r²SCAN+D3(BJ) run on I₃Si [R3̄] (remark: doubtful: two programs disagree under rev-vdW-DF2) finished: volume = 41.8 Å³/atom [experiment: volume = 40.90 Å³/atom (173 K, diffraction)]
DFT-r2SCAN run on Ta2MoAl7Co [Cm] finished: D(E) averaged from about 0.4 eV below to about 0.4 eV above EF = 0.384 states/eV per atom, G_VRH = 86.40 GPa, aggregate Young's modulus Y (VRH) = 218.1 GPa, VRH Poisson's ratio = 0.262, longitudinal wave velocity of the polycrystalline aggregate = 6.152 km/s, speed of sound (shear waves, polycrystal) = 3.493 km/s
DFT-HSE06 run on Mg2SeS [P-4m2], -1% uniaxial strain along [100] finished: lattice parameter c = 5.835 angstrom, crystal density = 2.728 g/cm³, average nearest-neighbor distance ⟨dNN⟩ = 2.487 angstrom, shortest Se–X distance (X in the first shell) = 2.551 angstrom, longest Se bond length in the first coordination shell = 2.554 angstrom, average transverse strain = 0.333 %
HSE06+D3 run on LiAg2PCl6 [R3], -3% biaxial strain in the (0001) plane finished: lattice strain perpendicular to the (0001) planes = 4.018 %